DFT results

Al$_4$CuTi (space group I$\bar{4}$m2), neutral copper vacancy defect (VCu), cell size N$_{atoms}$ = 24; GGA-PBE; density of states N(E) averaged over approximately E$_F$ ± 0.4 eV 0.444 states/eV per atom
Co$_2$FeNi$_3$(110) surface (space group P4mm), film thickness 6.9 Å; GGA-PBEsol; total magnetic moment per atom 1.37 μB/atom
SrCaTe2 (space group P4/mmm), (110) surface, 19.4 Å film; HSE06@PBE; CBM depth below vacuum 2.39 eV
orthorhombic NiGe (space group Pnma); MACE-MPA-0 (machine-learned potential); cell volume per atom 13.7 Å³/atom; vs experimental value: volume 13.40 Å³/atom (diffraction)
LuO$_7$ScSi$_2$ (space group C2), neutral oxygen vacancy defect (VO) (site 4 of 4), vs. pure elements, 33 atoms/cell; LAK (remark: doubtful: it includes the strain energy of another functional's geometry); energy of formation 6.41 eV
Co2Cu (space group P-3m1), Fe substituting for Co (site 1 of 4), 12.5% Fe; GGA-PBE; density of states N(E) averaged over approximately E$_F$ ± 0.4 eV 0.838 states/eV per atom; DOS spin polarization near E$_F$ -54.98 %; total spin moment m$_s$ of the cell 13.51 Bohr magnetons; maximum local spin moment 2.330 Bohr magnetons
ZrSi2 (space group Cmcm), (001) surface, 5.5 Å film; GGA-PBEsol; surface energy γ 1.85 J m-2
AuO$_2$(001) surface (space group I4$_1$/amd), film thickness 7.1 Å; r²SCAN; density of states N(E) averaged over approximately E$_F$ ± 0.2 eV 0.901 states/eV per atom
HfGa2-type Al$_2$Ti, substitutional molybdenum on the titanium site (MoTi), substitution level 1/8; GGA-PBEsol; ΔE$_{sub}$ 0.83 eV
Al$_3$Ru$_2$ (space group I4/mmm), substitutional zinc on the aluminum site (ZnAl) (next to 9 Al and 5 Ru), substitution level 1/15; optB88-vdW; density of states N(E) averaged over approximately E$_F$ ± 0.4 eV 0.348 states/eV per atom
ReSTe (space group R3m), sheet, 3 layers; PBE+D3(BJ); density of states N(E) averaged over approximately E$_F$ ± 0.2 eV 0.826 states/eV per atom
Na5Li3F8 (space group I4/mmm); SevenNet-0+D3(BJ) (machine-learned potential) (remark: doubtful: the cell and its end members may not have kept one structure); mixing energy relative to LiF and NaF in the Fm$\bar{3}$m structure 48.73 meV/atom
Hg$_8$SSe$_3$Te$_4$ (space group P3m1); Stillinger-Weber (force field); cell volume per atom 30.4 Å³/atom
O$_4$TiW (space group Cmmm); CHGNet 0.3.0 (machine-learned potential) (remark: doubtful: it relaxed to a cell whose proportions differ from the given one's by over 8%); cell volume per atom 11.5 Å³/atom
monoclinic AlNbO$_4$(100) surface, film thickness 5.8 Å; GGA-PBEsol; surface energy γ 0.68 J m-2
AlInPSb(11$\bar{2}$0) surface (space group R3m), film thickness 8.6 Å; PBE+D3(BJ); IP 5.06 eV
CdCl$_4$Ni (space group C2/m); HSEsol; maximum local spin moment 1.688 Bohr magnetons
AlAs$_3$Ga$_4$P$_2$(11$\bar{2}$0) surface (space group R3m), film thickness 7.8 Å; GGA-PBE; CBM depth below vacuum 3.99 eV
MoS$_2$Se$_2$W (space group Cm), nanosheet, number of layers: 3; PBE+D3(BJ); energy of cleavage 0.56 J m-2
NbS$_2$Se$_2$Sn (space group P2/m); MACE-MPA-0 (machine-learned potential) (remark: doubtful: it includes the strain energy of another functional's geometry); mixing energy relative to NbSnS$_4$ and NbSnSe$_4$ in the P2/m structure -18.66 meV/atom
In4SeS3 (space group R3m); PBE+D3(BJ) (remark: doubtful); ε(0) 10.4
ordered In0.5Al0.25Ga0.25Se, free-standing 2D crystal; HSE (remark: doubtful: it includes the strain energy of another functional's geometry); enthalpy of mixing from the two-dimensional end members InGaSe$_2$ and InAlSe$_2$ of the same structure type -3.179 meV/atom
GaN$_3$ScY (space group P3m1), substitutional zinc on the gallium site (ZnGa), substitution level 1/4; GGA-PBE (remark: doubtful: the moment doesn't fit the electron count, so bands are partly filled on this k-mesh); total spin moment m$_s$ of the cell 0.539 Bohr magnetons; maximum local spin moment 0.078 Bohr magnetons
zinc-blende BP(110) surface, film thickness 20.8 Å; rev-vdW-DF2 (remark: doubtful: it includes the strain energy of another functional's geometry); surface energy γ 2.24 J m-2
CuGa$_4$Ru (space group Pmmm), substitutional platinum on the ruthenium site (PtRu), substitution level 1/4; WC (remark: doubtful: it includes the strain energy of another functional's geometry); ΔE$_{sub}$ -0.98 eV
S$_5$Te$_3$V$_2$W$_2$ (space group Cm); DFT-LDA; density of states N(E) averaged over approximately E$_F$ ± 0.4 eV 0.469 states/eV per atom
Cu$_3$P$_4$Zn$_3$ (space group P$\bar{4}$3m), substitutional sulfur on the phosphorus site (SP), dopant: S, 12.5%; GGA-PBE; a-axis lattice constant 5.541 angstrom; average bond length at the dopant site (6 nearest neighbors) 2.478 angstrom; change in cell volume per atom 0.911 %
H$_4$K$_2$Na$_2$SSe$_3$ (space group Cm); GGA-PBE; cell volume per atom 24.1 Å³/atom
B2 AlNi, substitutional gallium on the aluminum site (GaAl), dopant: Ga, 12.5%; vdW-DF; density of states N(E) averaged over approximately E$_F$ ± 0.4 eV 0.481 states/eV per atom
1H-CaAlSi (space group P-6m2); GGA-PBEsol; density of states N(E) averaged over approximately E$_F$ ± 0.2 eV 0.352 states/eV per atom; ⟨v$_F$⟩ 6.528 10⁵ m/s
In3SbBi2 (space group P3m1), Ge substituting for In (next to 1 Bi and 3 Sb), 8.33% Ge; revPBE+D3; density of states N(E) averaged over approximately E$_F$ ± 0.4 eV 0.147 states/eV per atom
HfZr3Al4N8 (space group P-3m1); GGA-PBE; cell volume per atom 10.6 Å³/atom